Relaxed structures from a DFT study of Si on S's site in PbS (Fm-3m)

They can include metastable forms and reference structures, such as a clean host or a free molecule. Learned potentials proposed many of the starting structures, and made any amorphous part.

A periodic cell (Pb27S26Si, charge -2), relaxed in r2SCAN+rVV10:
54
Lattice="8.9129 0 -8.9129 0 8.9129 -8.9129 8.9129 8.9129 0" pbc="T T T"
Pb 8.936 8.928 -17.808
Pb 11.894 11.885 -17.693
Pb 11.886 9.039 -14.857
Si 11.887 11.884 -14.855
Pb 14.719 11.88 -14.868
Pb 11.88 14.728 -14.86
S 14.888 14.875 -14.873
S 8.892 8.895 -14.834
Pb 9.05 11.885 -14.847
Pb 11.872 11.883 -12.021
S 8.888 5.959 -11.856
S 5.936 8.897 -11.894
Pb 8.921 8.929 -11.894
S 11.872 8.893 -11.854
Pb 14.834 8.922 -11.908
S 14.87 11.88 -11.872
Pb 8.919 14.838 -11.898
Pb 14.831 14.838 -11.91
S 11.868 14.877 -11.857
S 8.882 11.89 -11.848
S 8.906 2.974 -8.923
Pb 2.977 5.918 -8.891
Pb 8.932 5.933 -8.897
S 5.974 5.953 -8.94
S 11.907 5.964 -8.941
S 2.995 8.893 -8.938
Pb 5.936 8.928 -8.906
S 8.931 8.904 -8.898
Pb 11.892 8.942 -8.886
S 14.888 8.903 -8.938
S 5.982 11.884 -8.948
Pb 8.953 11.887 -8.876
S 11.896 11.885 -8.872
Pb 14.845 11.883 -8.905
Pb 5.932 14.837 -8.91
S 8.93 14.87 -8.899
Pb 5.908 5.911 -5.954
S 5.976 8.891 -5.959
Pb 14.827 8.937 -5.951
Pb 2.973 2.971 -5.944
S 5.907 2.97 -5.949
Pb 0.028 5.915 -5.941
S 2.977 5.894 -5.942
S 8.89 5.965 -5.922
Pb 8.945 8.941 -5.937
S 11.89 8.961 -5.939
S 8.957 11.887 -5.933
S 2.97 2.972 -3.011
Pb 5.902 2.967 -3.014
Pb 2.962 5.912 -3.007
S 5.932 5.952 -2.984
Pb 11.877 8.936 -3.002
Pb 8.922 11.883 -2.984
S 8.892 8.909 -2.941

A periodic cell (Pb27S26Si), relaxed in r2SCAN+rVV10 with forces of up to 0.14 eV/Å left:
54
Lattice="8.9129 0 -8.9129 0 8.9129 -8.9129 8.9129 8.9129 0" pbc="T T T"
Pb 11.942 11.895 -17.735
S 8.891 8.922 -14.858
Pb 11.888 8.988 -14.854
Si 11.887 11.883 -14.856
Pb 14.763 11.87 -14.919
Pb 11.877 14.777 -14.862
Pb 14.836 17.801 -14.855
Pb 9.008 11.896 -14.796
S 14.883 14.849 -14.846
Pb 11.828 11.872 -11.98
Pb 8.901 2.971 -11.87
S 8.923 5.941 -11.888
S 5.957 8.923 -11.875
Pb 8.918 8.878 -11.901
S 11.896 8.94 -11.869
Pb 14.849 8.924 -11.889
S 8.978 11.888 -11.944
Pb 14.852 14.847 -11.888
S 11.895 14.855 -11.861
S 14.921 11.886 -11.828
S 8.857 2.971 -8.97
Pb 8.918 0.009 -8.911
Pb 5.962 2.971 -8.932
S 5.939 5.938 -8.906
Pb 8.918 5.932 -8.912
S 11.88 5.916 -8.926
Pb 2.968 5.963 -8.896
Pb 14.852 5.976 -8.899
S 2.969 8.914 -8.935
Pb 5.926 8.875 -8.913
S 8.907 8.919 -8.921
Pb 11.87 8.893 -8.9
S 14.851 8.917 -8.907
S 5.881 11.882 -8.853
Pb 8.918 11.881 -8.911
S 11.825 11.873 -8.885
S 8.909 14.846 -8.923
Pb 8.93 8.891 -5.961
S 8.936 11.873 -6.001
S 5.924 2.983 -5.884
S 2.985 5.853 -5.934
S 8.905 5.915 -5.949
Pb 0.02 5.963 -5.949
Pb 5.924 5.963 -5.933
S 5.96 8.944 -5.934
S 11.88 9.003 -5.949
Pb 11.883 11.883 -5.943
S 3.037 2.985 -2.999
Pb 5.938 2.974 -2.974
S 5.955 5.936 -2.963
Pb 2.985 5.961 -2.993
Pb 8.93 5.977 -2.977
S 8.922 8.919 -2.978
Pb 11.889 8.894 -2.993

A periodic cell (Pb27S26Si, charge +2), relaxed in r2SCAN+rVV10 with forces of up to 0.15 eV/Å left:
54
Lattice="8.9129 0 -8.9129 0 8.9129 -8.9129 8.9129 8.9129 0" pbc="T T T"
Pb 8.918 8.917 -17.823
Pb 8.955 6.03 -14.852
S 8.916 8.921 -14.873
Pb 11.946 9.031 -14.855
Si 12.47 12.59 -14.885
S 14.102 14.048 -14.862
Pb 14.885 17.759 -14.837
Pb 8.927 2.978 -11.869
S 8.907 5.95 -11.896
S 5.958 8.873 -11.875
Pb 8.933 8.905 -11.888
S 11.909 9.036 -11.892
S 8.993 11.902 -11.9
Pb 11.878 11.931 -11.883
S 11.852 14.956 -11.856
Pb 11.863 6.042 -11.817
Pb 6.013 11.817 -11.818
S 14.916 11.808 -11.833
Pb 14.822 14.794 -11.841
Pb 8.887 14.874 -11.816
S 11.94 11.993 -9.091
S 8.978 2.969 -8.955
S 5.908 5.858 -8.994
Pb 8.898 5.942 -8.959
Pb 5.978 8.843 -8.958
Pb 8.914 11.879 -8.955
Pb 2.933 6.023 -8.948
S 11.857 6.035 -8.927
S 8.909 8.906 -8.919
Pb 11.901 8.948 -8.934
S 14.842 8.857 -8.905
S 2.968 9.026 -8.941
S 5.977 11.796 -8.926
Pb 14.908 11.805 -8.939
Pb 3.025 11.898 -8.943
Pb 5.912 14.793 -8.924
S 8.906 14.843 -8.938
Pb 8.905 2.953 -5.968
S 8.631 5.882 -5.955
Pb 8.976 8.943 -5.952
S 11.929 9.288 -5.97
S 9.145 11.903 -5.994
S 6.154 2.666 -5.92
Pb 2.998 3.068 -5.916
Pb 5.865 5.829 -5.946
S 2.753 6.243 -5.938
Pb 11.445 6.258 -5.895
S 5.9 8.577 -5.93
Pb 6.187 11.446 -5.869
S 8.93 8.934 -3.011
Pb 2.986 0.036 -2.949
S 3.036 3.076 -2.858
S 5.907 5.861 -2.866
Pb 5.966 8.837 -2.889

A periodic cell (Pb27S26Si, charge +2, atomic moments summing to 1 μB), relaxed in r2SCAN+rVV10:
54
Lattice="8.9129 0 -8.9129 0 8.9129 -8.9129 8.9129 8.9129 0" pbc="T T T"
Pb 11.925 11.947 -17.801
S 8.895 8.915 -14.866
Pb 8.892 11.839 -14.857
Si 12.65 12.649 -14.894
S 14.259 14.189 -14.876
Pb 8.93 5.997 -14.849
Pb 11.904 8.936 -14.849
Pb 14.892 17.768 -14.839
S 8.92 5.955 -11.892
S 5.955 8.881 -11.897
Pb 8.931 8.913 -11.864
S 11.908 8.985 -11.917
S 14.929 11.818 -11.88
S 8.972 11.901 -11.912
Pb 11.944 11.948 -11.914
Pb 14.828 14.811 -11.861
S 11.864 14.95 -11.898
Pb 8.971 2.982 -11.813
Pb 11.872 6.004 -11.828
Pb 2.988 8.969 -11.813
Pb 5.989 11.839 -11.795
Pb 8.889 14.862 -11.81
S 5.898 5.889 -8.975
Pb 8.861 5.946 -8.968
Pb 5.946 8.86 -8.96
Pb 11.888 8.984 -8.974
Pb 14.869 11.831 -8.96
Pb 8.939 11.887 -8.988
S 11.883 11.957 -8.96
Pb 11.845 14.902 -8.966
Pb 8.916 0.009 -8.914
S 8.906 2.973 -8.916
S 11.841 6.032 -8.927
S 8.883 8.906 -8.912
S 14.821 8.87 -8.903
S 2.946 8.971 -8.907
S 5.95 11.823 -8.919
Pb 5.899 14.78 -8.921
S 8.881 14.851 -8.912
S 11.869 9.101 -5.959
S 9.076 11.897 -5.966
S 6.124 2.717 -5.946
Pb 2.993 3.019 -5.918
Pb 5.902 5.857 -5.933
S 8.698 5.931 -5.942
S 2.757 6.168 -5.949
Pb 11.503 6.297 -5.941
S 5.89 8.628 -5.945
Pb 8.92 8.913 -5.94
Pb 6.277 11.457 -5.856
S 3.031 3.049 -2.963
S 8.928 8.929 -2.998
S 5.927 5.882 -2.937
Pb 5.966 8.83 -2.882

A periodic cell (Pb27S26Si, charge -1, atomic moments summing to 0.6 μB), relaxed in r2SCAN+rVV10:
54
Lattice="8.9129 0 -8.9129 0 8.9129 -8.9129 8.9129 8.9129 0" pbc="T T T"
Pb 11.912 11.889 -17.747
S 8.899 8.909 -14.852
Pb 11.884 9.002 -14.869
Si 11.891 11.887 -14.86
Pb 14.753 11.875 -14.912
Pb 11.877 14.767 -14.876
S 14.895 14.867 -14.862
Pb 9.008 11.89 -14.837
Pb 11.84 11.877 -11.999
S 8.916 5.953 -11.876
S 5.955 8.911 -11.885
Pb 8.917 8.9 -11.915
S 11.893 8.916 -11.863
S 8.945 11.892 -11.905
Pb 14.84 14.843 -11.913
S 11.89 14.872 -11.86
S 14.911 11.883 -11.845
S 8.887 2.974 -8.951
Pb 2.966 5.938 -8.903
S 5.962 5.947 -8.923
Pb 8.921 5.931 -8.921
S 11.899 5.942 -8.935
Pb 14.84 5.951 -8.916
S 2.987 8.905 -8.938
Pb 5.923 8.901 -8.923
S 8.925 8.912 -8.912
Pb 11.876 8.917 -8.903
S 14.875 8.91 -8.921
S 5.934 11.885 -8.894
Pb 8.928 11.883 -8.908
S 11.864 11.88 -8.878
Pb 14.852 11.882 -8.932
S 8.922 14.86 -8.914
Pb 0.022 5.938 -5.957
Pb 5.909 5.934 -5.954
Pb 8.938 8.918 -5.961
Pb 14.825 8.915 -5.959
S 8.956 11.882 -5.973
Pb 11.884 11.884 -5.955
S 5.926 2.978 -5.911
S 2.988 5.879 -5.939
S 8.906 5.942 -5.939
S 5.976 8.917 -5.947
S 11.894 8.983 -5.944
S 3.016 2.982 -3.005
Pb 5.914 2.971 -3.008
Pb 2.971 5.934 -3.015
S 5.953 5.946 -2.971
Pb 8.921 5.952 -2.997
Pb 5.927 8.921 -2.997
S 8.918 8.918 -2.963
Pb 11.879 8.918 -3.013
Pb 8.907 11.883 -2.982
Pb 0.006 0.012 -0.006

A periodic cell (Pb27S26Si, charge +1, atomic moments summing to 0.5 μB), relaxed in r2SCAN+rVV10 with forces of up to 0.22 eV/Å left:
54
Lattice="8.9129 0 -8.9129 0 8.9129 -8.9129 8.9129 8.9129 0" pbc="T T T"
Pb 8.936 8.927 -17.814
Pb 11.933 11.932 -17.782
Pb 14.787 14.762 -17.795
S 8.909 8.911 -14.868
Pb 11.972 9.06 -14.853
Pb 8.94 11.885 -14.867
Si 12.428 12.536 -14.875
S 14.113 14.057 -14.876
Pb 8.954 6.028 -14.849
Pb 14.89 17.759 -14.833
S 8.917 5.958 -11.879
S 5.957 8.875 -11.888
Pb 8.953 8.917 -11.877
S 11.908 9.011 -11.902
S 14.92 11.818 -11.856
S 8.979 11.905 -11.897
Pb 11.923 11.965 -11.934
Pb 14.814 14.791 -11.892
S 11.869 14.954 -11.86
Pb 11.862 6.013 -11.838
Pb 5.981 11.821 -11.829
Pb 8.883 14.864 -11.812
S 5.918 5.873 -9.012
Pb 8.879 5.938 -8.962
Pb 5.965 8.844 -8.96
Pb 14.88 11.816 -8.955
Pb 8.945 11.89 -8.951
S 11.917 11.969 -8.962
S 8.947 2.97 -8.929
S 11.862 6.027 -8.948
S 8.903 8.907 -8.912
S 14.842 8.86 -8.915
S 2.968 8.992 -8.93
Pb 11.91 8.982 -8.926
S 5.978 11.806 -8.936
S 8.899 14.852 -8.919
Pb 11.847 14.914 -8.942
S 5.887 8.575 -5.952
S 11.921 9.26 -5.963
S 9.132 11.892 -5.966
S 6.174 2.662 -5.942
Pb 3.006 3.081 -5.928
Pb 5.852 5.827 -5.941
S 8.615 5.873 -5.937
Pb 11.456 6.196 -5.918
S 2.737 6.251 -5.943
Pb 9.006 8.966 -5.938
Pb 6.16 11.46 -5.89
S 8.931 8.939 -3.006
Pb 3 0.067 -2.941
Pb 0.048 2.987 -2.947
S 3.035 3.062 -2.935
S 5.924 5.874 -2.906
Pb 5.964 8.838 -2.895

A periodic cell (Pb64S63Si), relaxed in r2SCAN+rVV10:
128
Lattice="-11.8838 0 11.8838 0 11.8838 11.8838 -11.8838 11.8838 0" pbc="T T T"
Pb -8.913 8.91 0.017
Pb -5.928 2.971 2.969
S -2.964 2.973 2.965
S -5.945 5.929 2.974
S -8.908 8.833 2.974
Pb -11.865 8.91 2.97
Pb -5.957 8.914 2.974
Pb -14.848 11.888 2.972
S -11.894 11.894 2.977
Pb -11.809 14.842 3.058
Pb -2.983 2.971 5.945
S -8.908 5.93 5.937
S -2.972 5.937 5.945
Pb -5.943 5.96 5.94
S -11.875 8.911 5.937
Pb -8.908 8.915 5.927
S -5.934 8.92 5.947
Pb -11.876 11.849 5.949
S -14.855 11.89 5.944
S -11.857 14.856 5.916
Pb -8.913 2.971 5.956
S -5.917 2.972 5.965
S -8.919 11.882 5.965
Pb -11.872 2.972 8.935
S -8.917 2.973 8.91
Pb -5.939 2.971 8.899
Pb -14.852 5.939 8.914
S -11.883 5.941 8.918
Pb -8.911 5.937 8.921
S -5.938 5.937 8.911
Pb -2.969 5.95 8.914
S -14.851 8.916 8.916
Pb -11.875 8.905 8.921
S -8.91 8.914 8.914
Pb -5.946 8.921 8.908
S -2.969 8.911 8.914
Pb -20.794 11.889 8.918
S -17.822 11.89 8.912
Pb -14.852 11.877 8.915
S -11.882 11.89 8.917
Pb -8.91 11.89 8.907
S -5.937 11.886 8.91
S -14.852 14.856 8.914
Pb -11.883 14.856 8.928
S -8.904 14.854 8.918
S -11.882 17.821 8.917
Pb -8.911 17.821 8.909
Pb -11.882 0.027 11.884
Pb -14.831 2.972 11.893
S -11.912 2.97 11.855
S -14.849 5.941 11.884
Pb -11.873 5.916 11.893
S -8.902 5.945 11.864
Pb -5.945 5.978 11.88
S -17.83 8.91 11.891
Pb -14.846 8.905 11.891
S -11.887 8.907 11.881
Pb -8.913 8.912 11.901
S -5.945 8.916 11.892
Pb -17.819 11.848 11.89
S -20.789 11.891 11.873
S -14.849 11.89 11.884
Pb -11.878 11.867 11.888
S -8.912 11.897 11.891
Pb -5.943 11.895 11.884
S -2.967 11.887 11.886
S -17.849 14.855 11.912
Pb -14.839 14.856 11.882
S -11.905 14.855 11.863
Pb -8.909 14.855 11.871
S -5.985 14.855 11.932
S -14.85 17.821 11.885
Pb -11.883 17.844 11.883
S -8.911 17.821 11.88
Pb -5.94 17.815 11.887
Pb -14.848 20.805 11.889
S -11.886 20.805 11.882
Pb -20.711 14.843 11.957
S -17.802 11.883 14.848
Pb -20.811 11.965 14.84
Pb -17.897 14.868 14.77
Pb -14.846 5.938 14.856
S -11.904 5.944 14.865
S -14.852 8.914 14.857
Pb -11.865 8.912 14.854
Pb -5.956 8.916 14.858
S -8.913 8.994 14.854
Pb -14.86 11.889 14.857
S -11.876 11.898 14.854
Pb -8.909 11.892 14.857
S -5.934 11.889 14.856
Si -20.795 14.855 14.856
S -14.858 14.854 14.863
Pb -11.894 14.856 14.859
S -8.91 14.855 14.856
Pb -20.778 17.746 14.872
S -17.811 17.817 14.851
Pb -14.858 17.823 14.856
S -11.887 17.821 14.856
Pb -8.912 17.818 14.855
S -14.852 20.798 14.857
Pb -11.886 5.979 17.822
Pb -14.859 8.922 17.822
S -11.875 8.917 17.822
Pb -8.908 8.916 17.811
Pb -17.832 11.91 17.818
S -14.856 11.886 17.829
Pb -11.881 11.895 17.825
S -8.91 11.89 17.833
Pb -20.879 14.868 17.754
Pb -14.874 14.855 17.819
S -11.836 14.856 17.78
S -20.799 17.819 17.839
Pb -17.823 17.8 17.828
S -14.853 17.824 17.826
Pb -11.879 17.816 17.827
S -17.819 20.79 17.83
Pb -14.857 20.789 17.823
Pb -17.822 23.751 17.829
S -17.793 14.857 17.857
Pb -14.852 11.888 20.798
S -11.88 11.887 20.799
Pb -17.833 14.855 20.777
S -14.852 14.855 20.798
S -17.824 17.824 20.797
Pb -23.76 20.806 20.803
S -20.794 20.797 20.798
Pb -17.828 20.789 20.793

A periodic cell (Pb64S63Si, charge -1, atomic moments summing to 0.6 μB), relaxed in r2SCAN+rVV10:
128
Lattice="-11.8838 0 11.8838 0 11.8838 11.8838 -11.8838 11.8838 0" pbc="T T T"
Pb -5.941 5.936 0.006
Pb -8.906 8.913 0.024
Pb -2.965 0.014 2.975
Pb -5.939 2.973 2.968
S -3.009 2.973 2.973
Pb -8.909 5.935 2.974
S -5.936 5.939 2.975
Pb -2.962 5.931 2.975
S -8.907 8.822 2.976
Pb -11.859 8.914 2.977
Pb -5.959 8.918 2.973
S -11.896 11.877 2.979
Pb -8.915 2.973 5.946
Pb -2.981 2.973 5.936
Pb -11.877 5.937 5.943
S -8.909 5.94 5.947
S -2.969 5.942 5.949
Pb -5.944 5.951 5.939
S -11.879 8.915 5.948
Pb -8.91 8.918 5.924
S -5.934 8.919 5.949
S -14.852 11.887 5.948
Pb -11.873 11.87 5.943
S -11.88 14.856 5.946
S -5.923 2.973 5.959
S -8.914 11.876 5.965
Pb -8.908 0.014 8.919
Pb -11.864 2.973 8.934
S -8.91 2.973 8.871
Pb -5.949 2.972 8.902
Pb -14.851 5.936 8.916
S -11.88 5.944 8.921
Pb -8.908 5.93 8.921
S -5.934 5.942 8.915
S -14.848 8.916 8.919
Pb -11.87 8.91 8.92
S -8.907 8.914 8.917
Pb -5.946 8.92 8.913
S -2.965 8.914 8.918
S -17.818 11.887 8.915
Pb -14.85 11.885 8.917
S -11.88 11.887 8.92
Pb -8.908 11.899 8.909
S -5.934 11.885 8.914
S -14.85 14.857 8.917
Pb -11.868 14.857 8.929
Pb -14.849 17.828 8.918
S -11.88 17.826 8.92
Pb -8.908 17.813 8.912
S -8.905 14.856 8.963
Pb -11.872 0.025 11.895
Pb -14.833 2.973 11.903
S -11.898 2.971 11.87
S -14.846 5.944 11.887
Pb -11.867 5.919 11.9
S -8.903 5.954 11.869
Pb -5.945 5.959 11.89
S -17.82 8.914 11.888
Pb -14.847 8.909 11.896
S -11.882 8.909 11.886
Pb -8.906 8.912 11.908
S -5.936 8.914 11.888
S -20.788 11.876 11.871
Pb -17.825 11.869 11.894
S -14.847 11.887 11.887
Pb -11.873 11.879 11.895
S -8.906 11.889 11.888
Pb -5.942 11.892 11.889
S -2.963 11.885 11.888
S -17.82 14.856 11.888
Pb -14.839 14.856 11.898
S -11.892 14.856 11.876
Pb -8.903 14.856 11.886
S -5.955 14.856 11.908
S -14.848 17.826 11.887
Pb -11.874 17.832 11.893
S -8.906 17.825 11.886
Pb -14.848 20.802 11.896
S -11.881 20.803 11.887
Pb -20.731 14.848 11.98
Pb -20.803 11.991 14.848
Pb -17.916 14.864 14.793
S -11.898 5.953 14.864
S -14.85 8.914 14.86
Pb -11.859 8.912 14.861
Pb -5.959 8.913 14.857
S -8.909 9.007 14.858
S -17.803 11.876 14.853
Pb -14.858 11.899 14.86
S -11.879 11.889 14.861
Pb -8.909 11.893 14.858
S -5.934 11.889 14.858
Pb -23.672 14.848 14.921
Si -20.794 14.856 14.856
S -14.808 14.856 14.862
Pb -11.88 14.856 14.864
S -8.908 14.857 14.859
Pb -20.784 17.722 14.867
S -17.804 17.835 14.855
Pb -14.856 17.814 14.859
S -11.882 17.825 14.861
S -14.85 20.799 14.86
Pb -20.857 14.864 17.734
Pb -11.876 5.959 17.822
Pb -14.854 8.921 17.822
S -11.879 8.915 17.832
Pb -8.91 8.914 17.809
Pb -17.835 11.91 17.816
S -14.853 11.886 17.833
Pb -11.878 11.893 17.826
S -8.909 11.889 17.833
S -17.802 14.858 17.848
Pb -14.871 14.857 17.814
S -11.859 14.857 17.811
S -20.796 17.837 17.847
Pb -17.83 17.803 17.821
S -14.852 17.828 17.832
S -17.818 20.794 17.832
Pb -14.854 20.793 17.822
Pb -17.827 23.762 17.824
Pb -14.851 11.892 20.8
S -11.879 11.885 20.804
Pb -17.838 14.856 20.78
S -14.849 14.857 20.802
S -17.819 17.828 20.799
Pb -23.755 20.803 20.804
S -20.791 20.799 20.801
Pb -17.829 20.792 20.797

A periodic cell (Pb64S63Si, charge -2), relaxed in r2SCAN+rVV10:
128
Lattice="-11.8838 0 11.8838 0 11.8838 11.8838 -11.8838 11.8838 0" pbc="T T T"
Pb -2.961 2.972 0.026
Pb -8.909 8.92 0.026
Pb -2.963 0.024 2.973
S -3.062 2.972 2.973
S -5.934 5.948 2.97
Pb -2.963 5.919 2.973
S -8.911 8.822 2.972
Pb -11.858 8.92 2.974
Pb -5.964 8.92 2.971
S -11.9 11.868 2.975
S -5.936 2.972 5.948
Pb -2.966 2.972 5.92
Pb -5.949 5.936 5.934
S -2.972 5.946 5.947
S -11.886 8.914 5.948
Pb -8.913 8.92 5.919
S -5.94 8.914 5.944
S -14.856 11.882 5.947
Pb -11.875 11.895 5.936
S -8.914 5.949 5.95
S -8.914 11.867 5.961
S -11.901 14.856 5.962
S -8.911 2.971 8.822
Pb -8.911 0.024 8.921
Pb -11.858 2.972 8.923
Pb -5.964 2.972 8.918
S -11.885 5.945 8.918
Pb -8.911 5.919 8.921
S -5.937 5.945 8.912
S -14.852 8.914 8.915
Pb -11.871 8.914 8.917
S -8.91 8.914 8.915
Pb -5.951 8.914 8.912
S -2.969 8.913 8.915
S -17.821 11.882 8.911
Pb -14.853 11.896 8.914
S -11.884 11.882 8.918
Pb -8.911 11.908 8.907
S -5.937 11.882 8.911
S -14.853 14.856 8.915
Pb -11.858 14.856 8.91
Pb -5.964 14.856 8.906
Pb -14.853 17.815 8.915
S -11.885 17.829 8.918
Pb -8.911 17.803 8.908
S -8.911 14.856 9.006
S -11.899 2.971 11.869
S -14.849 5.945 11.883
Pb -11.87 5.933 11.898
S -8.908 5.959 11.868
S -17.819 8.914 11.881
Pb -14.851 8.913 11.897
S -11.882 8.913 11.886
Pb -8.909 8.907 11.91
S -5.935 8.913 11.881
Pb -23.754 11.894 11.897
S -20.792 11.867 11.868
Pb -17.832 11.894 11.893
S -14.85 11.882 11.883
Pb -11.873 11.892 11.895
S -8.908 11.878 11.879
Pb -5.945 11.892 11.89
S -2.965 11.882 11.883
S -17.806 14.855 11.867
Pb -14.857 14.855 11.909
S -11.886 14.855 11.881
Pb -8.908 14.855 11.899
S -5.933 14.855 11.878
Pb -17.832 17.816 11.893
S -14.85 17.829 11.883
Pb -11.873 17.819 11.895
S -8.908 17.832 11.879
Pb -5.946 17.819 11.891
Pb -14.851 20.797 11.897
S -11.882 20.798 11.886
Pb -20.794 14.856 12.017
S -11.9 5.96 14.859
S -14.853 8.914 14.857
Pb -11.858 8.907 14.858
Pb -5.964 8.907 14.855
S -8.911 9.005 14.857
S -17.806 11.867 14.853
Pb -14.86 11.908 14.856
S -11.888 11.879 14.86
Pb -8.911 11.898 14.856
S -5.933 11.878 14.853
Pb -20.796 12.016 14.856
Pb -23.634 14.855 14.857
Si -20.795 14.855 14.856
Pb -17.957 14.856 14.855
S -14.761 14.855 14.857
Pb -11.868 14.856 14.859
S -8.911 14.855 14.856
Pb -5.955 14.855 14.854
Pb -20.795 17.694 14.856
S -17.806 17.843 14.853
Pb -14.86 17.802 14.856
S -11.889 17.833 14.86
Pb -8.912 17.813 14.856
S -14.853 20.797 14.857
Pb -20.797 14.855 17.695
Pb -14.855 8.914 17.816
S -11.887 8.914 17.832
Pb -8.913 8.907 17.803
Pb -17.836 11.895 17.814
S -14.857 11.882 17.831
Pb -11.877 11.892 17.822
S -8.914 11.879 17.834
Pb -5.95 11.892 17.818
S -17.808 14.855 17.844
Pb -14.862 14.856 17.803
S -11.889 14.856 17.834
Pb -8.914 14.856 17.813
Pb -23.758 17.816 17.819
S -20.798 17.844 17.845
Pb -17.837 17.817 17.815
S -14.857 17.829 17.83
Pb -11.877 17.819 17.822
S -17.823 20.797 17.828
Pb -14.855 20.797 17.816
Pb -14.853 11.895 20.798
S -11.885 11.882 20.802
S -14.853 14.856 20.799
S -17.821 17.829 20.795
Pb -14.853 17.816 20.798
Pb -23.754 20.798 20.801
S -20.794 20.798 20.799
Pb -17.835 20.797 20.796

A periodic cell (Pb64S63Si, charge -1, atomic moments summing to 0.5 μB), relaxed in r2SCAN+rVV10:
128
Lattice="-11.8838 0 11.8838 0 11.8838 11.8838 -11.8838 11.8838 0" pbc="T T T"
Pb -5.94 5.934 0.008
Pb -8.907 8.916 0.023
Pb -2.964 0.01 2.975
Pb -5.941 2.972 2.968
S -3.008 2.974 2.974
Pb -8.909 5.943 2.977
S -5.932 5.944 2.974
Pb -2.962 5.934 2.975
S -8.908 8.829 2.975
Pb -11.86 8.916 2.976
Pb -5.958 8.919 2.973
S -11.893 11.885 2.979
Pb -8.916 2.974 5.942
Pb -2.977 2.973 5.936
Pb -11.877 5.935 5.945
Pb -5.944 5.95 5.939
S -2.968 5.946 5.95
S -11.878 8.914 5.946
Pb -8.91 8.92 5.925
S -5.934 8.917 5.949
S -14.851 11.884 5.949
Pb -11.876 11.87 5.946
S -11.867 14.857 5.933
S -5.914 2.973 5.969
S -8.909 5.946 5.953
S -8.912 11.88 5.964
Pb -8.908 0.011 8.918
Pb -11.866 2.973 8.934
S -8.909 2.973 8.872
Pb -5.948 2.972 8.906
Pb -14.849 5.936 8.918
S -11.881 5.945 8.921
Pb -8.908 5.934 8.922
S -5.934 5.945 8.916
S -14.849 8.913 8.918
Pb -11.871 8.908 8.921
S -8.907 8.915 8.917
Pb -5.945 8.921 8.912
S -2.965 8.916 8.918
S -17.817 11.884 8.915
Pb -14.85 11.884 8.917
S -11.88 11.884 8.919
Pb -8.909 11.895 8.91
S -5.934 11.884 8.914
S -14.849 14.857 8.918
Pb -11.869 14.857 8.926
Pb -14.85 17.829 8.917
S -11.881 17.829 8.92
Pb -8.909 17.817 8.913
S -8.906 14.856 8.961
Pb -11.873 0.019 11.892
Pb -14.834 2.973 11.901
S -11.901 2.972 11.866
S -14.846 5.945 11.886
Pb -11.87 5.925 11.899
S -8.904 5.949 11.87
Pb -5.942 5.958 11.886
S -17.82 8.912 11.888
Pb -14.846 8.908 11.896
S -11.881 8.912 11.886
Pb -8.908 8.909 11.907
S -5.937 8.915 11.889
S -20.788 11.883 11.873
Pb -17.823 11.869 11.892
S -14.848 11.884 11.886
Pb -11.873 11.879 11.894
S -8.906 11.883 11.882
Pb -5.941 11.893 11.887
S -2.963 11.884 11.887
S -17.833 14.856 11.901
Pb -14.841 14.856 11.897
S -11.902 14.856 11.865
Pb -8.902 14.854 11.89
S -5.947 14.855 11.899
S -14.848 17.829 11.886
Pb -11.875 17.832 11.892
S -8.906 17.831 11.88
Pb -14.848 20.803 11.894
S -11.882 20.8 11.886
Pb -20.741 14.851 11.972
Pb -17.907 14.864 14.805
S -11.898 5.95 14.864
S -14.85 8.915 14.86
Pb -11.86 8.909 14.86
Pb -5.958 8.912 14.857
S -8.909 9 14.859
S -17.802 11.879 14.855
Pb -14.857 11.894 14.858
S -11.884 11.885 14.861
Pb -8.909 11.885 14.856
S -5.927 11.88 14.857
Pb -20.801 11.977 14.852
Pb -23.681 14.848 14.91
Si -20.793 14.857 14.858
S -14.809 14.856 14.861
Pb -11.877 14.856 14.865
S -8.908 14.856 14.859
Pb -20.786 17.735 14.863
S -17.808 17.828 14.855
Pb -14.855 17.818 14.858
S -11.889 17.833 14.861
S -14.85 20.798 14.86
Pb -20.846 14.861 17.743
Pb -11.879 5.959 17.824
Pb -14.855 8.921 17.822
S -11.879 8.917 17.831
Pb -8.911 8.912 17.809
Pb -17.832 11.904 17.817
S -14.853 11.884 17.833
Pb -11.878 11.894 17.825
S -8.91 11.881 17.838
Pb -5.943 11.88 17.825
Pb -14.868 14.856 17.817
S -11.868 14.857 17.82
S -20.795 17.83 17.844
Pb -17.829 17.81 17.824
S -14.852 17.829 17.833
S -17.818 20.797 17.833
Pb -14.854 20.793 17.823
S -17.799 14.857 17.852
Pb -14.852 11.893 20.799
S -11.881 11.884 20.804
Pb -17.835 14.856 20.783
S -14.849 14.857 20.802
S -17.818 17.829 20.799
Pb -23.756 20.803 20.804
S -20.791 20.798 20.801
Pb -17.828 20.793 20.797
